With PET-OMat-S (machine-learned potential), we obtain for Au4InSn2Sb (space group Pmm2, orthorhombic) a mean atomic volume of 22.7 Å³/atom.
With r2SCAN, we obtain for Pt2Al3 (space group P-3m1, trigonal) (-1% uniaxial strain along [11-20]) a DOS within ~0.2 eV of EF of 0.164 states/eV per atom, a total energy per atom referenced to zero strain of 1.041 meV atom⁻¹ and a longitudinal stress in uniaxial tension (+) or compression (−) of -2.068 GPa.
With r2SCAN, we obtain for Pd4Co5Ni (space group P-6m2, hexagonal) a DOS within ~0.2 eV of EF of 0.893 states/eV per atom, a degree of spin polarisation around EF of -68.07 % and a largest atomic spin magnetic moment of 2.082 μ_B.
With LDA, we obtain for Nb3As2 (space group P4/m, tetragonal) a DOS within ~0.4 eV of EF of 0.595 states/eV per atom.
Calculations on CrFe5Cu2 (space group I4/mmm) with PBEsol+SOC (remark: doubtful) yield a net spin moment of 1.22 Bohr magnetons per atom.
With MACE-MPA-0 (machine-learned potential), we obtain for MnFe8Pd2Ni (space group Pmm2, orthorhombic) (-1.2% uniaxial strain along [001]) a mean atomic volume of 12.4 Å³/atom.
With r2SCAN, we obtain for Cs2NaLi2Br5 (space group P1, triclinic) (-3% uniaxial strain along [100]) an effective mass of electrons of 0.39 m0.
With PBEsol, we obtain for Rb5RhSeO2 (space group P4/mmm, tetragonal) a ΔEf of -0.96 eV atom⁻¹.
With N12, we obtain for Lu2IrCo (space group P4/mmm, tetragonal) an orbital part of the moment on the most strongly magnetic element of 0.031 μ_B.
Calculations on NbAg2 (space group P6/mmm, hexagonal) with LDA yield a ΔEf of 0.15 eV atom⁻¹.
Calculations on Sn8S4SeTe3 (space group C2/m, monoclinic) (-1% uniaxial strain along [001]) with MS2 yield a theoretical electronic band gap of 0.00 eV.
Calculations on MgHgS2 (space group P3m1) with MACE-MPA-0+D3(BJ) (machine-learned potential) (remark: without LO-TO splitting) yield a highest-frequency Γ mode without LO–TO splitting of 322 cm^-1.
With r²SCAN+SOC, we obtain for NbSn2S5Se (space group P3m1, trigonal) a DOS within ~0.2 eV of EF of 0.263 states/eV per atom.
Calculations on Sc5Pt4Sn (space group P4/mmm, tetragonal) with r2SCAN yield a ΔEf of -1.17 eV atom⁻¹.
Calculations on cubic SrMn7O12 with r2SCAN yield a DOS within ~0.4 eV of EF of 0.150 states/eV per atom and a largest atomic spin magnetic moment of 3.855 μ_B.
Calculations on 1T-tin diselenide (space group P-3m1, trigonal) with rev-vdW-DF2 yield a mean atomic volume of 26.3 Å³/atom. In the lab, it shows a volume of 25.73 Å³/atom (diffraction).
With PBE0, we obtain for MgCu2F12 (space group P-4m2, tetragonal) a theoretical minimum vertical band gap of 2.346 eV.
Calculations on Mg3CdZn3O7 (space group R3m, rhombohedral) (+1.2% biaxial strain in the (0001) plane) with PBEsol yield a mean atomic volume of 12.6 Å³/atom.
With SevenNet-0 (machine-learned potential), we obtain for tantalum phosphide (space group Cmcm, orthorhombic) (-1% biaxial strain in the (001) plane) (remark: doubtful: it relaxed to a cell whose proportions differ from the given one's by over 8%) a total energy per atom referenced to zero strain of 1.721 meV atom⁻¹ and an average of the two in-plane principal stresses (tension taken as positive) of -1.523 GPa.
Calculations on Fe8GaGe2 (space group Immm, orthorhombic) with PBEsol (remark: doubtful: it relaxed to a cell whose proportions differ from the given one's by over 8%; without LO-TO splitting) yield a highest-frequency Γ mode without LO–TO splitting of 304 cm^-1.
With HSE06, we obtain for MgLaIrGe2 (space group F222, orthorhombic) (I-4m2 order) a theoretical electronic band gap of 0.00 eV.
With PBEsol, we obtain for Pb2Hf2ZrO8 (space group C2/m, monoclinic) (remark: doubtful) an effective mass of electrons of 1.27 m0.
With PBEsol, we obtain for C4H7I2NSe2 (space group Cc) (remark: doubtful) a hole effective mass mh* harmonically averaged over directions of 4.042 m0.
With GFN1-xTB (tight binding), we obtain for Ga6As3P2Sb (space group Cm, monoclinic) (+2% uniaxial strain along [001]) a total energy per atom referenced to zero strain of 2.743 meV atom⁻¹ and a longitudinal stress in uniaxial tension (+) or compression (−) of 1.729 GPa.